compound & symmetry & system & theory & remark & result & measured \\
\hline
SrPbZrTiO$_{6}$ & P4mm & on the lattice of BaPbZrTiO6 & HSE06 & - & calculated minimum direct band gap 3.796 eV & - \\
CaMgGe & F$\bar{4}$3m & - & r²SCAN & - & directionally averaged hole effective mass (harmonic mean) 0.981 m_e; G$_{Hill}$ 30.98 GPa; Hill Young's modulus E$_{H}$ 75.51 GPa; c$_{11}$ 102.9 GPa; c$_{12}$ 15.66 GPa & - \\
ordered Ba$_{0.5}$Sr$_{0.5}$Ga$_{2}$ & Pmmm & - & PBEsol & doubtful: it includes the strain energy of another functional's geometry & formation enthalpy -0.49 eV per atom & - \\
CdGa$_{2}$HfO$_{6}$ & P$\bar{3}$m1 & - & PBE+D3(BJ) & doubtful & directionally averaged hole effective mass (harmonic mean) 2.104 m_e & - \\
ScInAl$_{2}$O$_{6}$ & R3 & - & PBEsol & - & mean atomic volume 10.3 A^3/atom & - \\
anatase-type zirconia & - & - & revPBE & doubtful: it includes the strain energy of another functional's geometry & energy difference ΔE with respect to the fluorite structure -112.9 meV per atom & - \\
ordered GaP$_{0.5}$As$_{0.5}$ & Pmn2$_{1}$ & +1% biaxial strain in the (001) plane & GFN1-xTB (tight binding) & - & mean atomic volume 23.4 A^3/atom & - \\
PtCu$_{2}$ & P$\bar{3}$m1 & - & PBE & - & lowest optical phonon frequency at Γ (imaginary shown as negative) 77.04 1/cm & - \\
Pb$_{3}$SnTi$_{2}$O$_{9}$ & P4/mmm & - & PBE & - & calculated minimum direct band gap 1.798 eV & - \\
HfTa$_{2}$Nb$_{2}$N$_{5}$ & I4/mmm & - & PET-OMAD-S (machine-learned potential) & - & lowest optical phonon frequency at Γ (imaginary shown as negative) 71.36 1/cm & - \\
HfMoCo$_{2}$Si$_{2}$ & Pmc2$_{1}$ & +1.5% biaxial strain in the (001) plane & PBEsol & - & electronic DOS in a window of about ±0.4 eV centered on the Fermi energy 0.615 states/eV per atom & - \\
1T-hafnium diselenide & - & +0.8% biaxial strain in the (0001) plane & PBE+D3(BJ) & without LO-TO splitting & ω$_{max}$(Γ) 215 1/cm & - \\
H$_{2}$ZnSO$_{5}$ & P$\bar{1}$ & -3.6% biaxial strain in the (100) plane, other dimensions held & mBJ & doubtful: the differences between the cells may be largely numerical noise or rounding & directionally averaged hole effective mass (harmonic mean) 2.148 m_e & - \\
lanthanum dihydride & Fm$\bar{3}$m & on the lattice of LuH2 & r²SCAN & - & lowest optical phonon frequency at Γ (imaginary shown as negative) 1223 1/cm & - \\
Ti3MoAl8 & Imm2 & -3% uniaxial strain along [100] & EAM (force field) & - & mean atomic volume 17.0 A^3/atom & - \\
InGaSb2 & Pmn21 & - & PBEsol & - & mean atomic volume 31.5 A^3/atom & - \\
rock salt tantalum carbide & Fm$\bar{3}$m & - & r2SCAN+rVV10 & - & electronic DOS in a window of about ±0.2 eV centered on the Fermi energy 0.298 states/eV per atom; mean Fermi speed 10.23 10⁵ m/s; isotropically averaged Drude plasma energy 8.451 eV; mean ρ$_{0}$ × λ over crystal directions 7.002 10⁻¹⁶ Ω m² & plasma energy 7.9 eV (fit to optical phase data) \\
H$_{2}$MnFeO$_{4}$ & Pmc2$_{1}$ & - & r²SCAN & - & distance from H to its farthest first-shell neighbor 0.994 Å & - \\
InAlP2 & P-4m2 & -1.5% biaxial strain in the (001) plane, other dimensions held & GFN1-xTB (tight binding) & - & strain energy per atom 5.384 meV per atom; mean in-plane normal stress in the tension-positive convention -2.514 GPa & - \\
HfSnO$_{4}$ & Cmmm & +1.6% biaxial strain in the (100) plane & LDA & - & calculated minimum direct band gap 2.328 eV & - \\
CoCu & R$\bar{3}$m & - & EAM (force field) & - & incompressibility 140 GPa & - \\
Cd$_{6}$SSe$_{5}$ & P3m1 & +1.12% shear strain between [0001] and [11-20] & PET-OMat-S+D3(BJ) (machine-learned potential) & - & strain energy per atom 0.130 meV per atom; shear stress component 0.137 GPa & - \\
c-hafnium oxide & - & at 4 GPa & PBE & - & mean atomic volume 10.7 A^3/atom & HfO2 (Fm-3m) at ambient pressure: volume 11.15 Å³/atom (diffraction) \\
Bi$_{2}$FeAlO$_{6}$ & R3 & - & PBEsol & - & mean atomic volume 11.7 A^3/atom & - \\
InGaY2N4 & P-42m & - & PBE & - & mean atomic volume 16.0 A^3/atom & - \\
SrCaTiO$_{4}$ & I4mm & -3% biaxial strain in the (001) plane & LDA & - & directionally averaged hole effective mass (harmonic mean) 1.361 m_e & - \\
TiCo$_{2}$Ta & P4/mmm & - & MACE-MPA-0 (machine-learned potential) & not the ground state & incompressibility 190 GPa & - \\
ordered BaZr$_{0.5}$Ti$_{0.5}$O$_{3}$ & P4/mmm & -1.5% biaxial strain in the (001) plane & PBEsol & doubtful & electron band mass 0.64 m_e & - \\
Rb$_{2}$Cs$_{2}$PBr & R$\bar{3}$m & - & LDA & - & incompressibility 11 GPa & - \\
ZrC & P63mc & -2% biaxial strain in the (0001) plane & PET-MAD-S 1.6 (machine-learned potential) & - & mean atomic volume 16.2 A^3/atom & unstrained ZrC (Fm-3m): volume 12.98 Å³/atom (298 K, diffraction) \\
Pb2CGe & P-4m2 & - & LDA & - & lowest optical phonon frequency at Γ (imaginary shown as negative) 40.80 1/cm & - \\
CoNi$_{3}$ & Cmmm & -2% biaxial strain in the (001) plane & MACE-MPA-0 (machine-learned potential) & - & strain energy per atom 12.13 meV per atom; mean in-plane normal stress in the tension-positive convention -9.070 GPa & - \\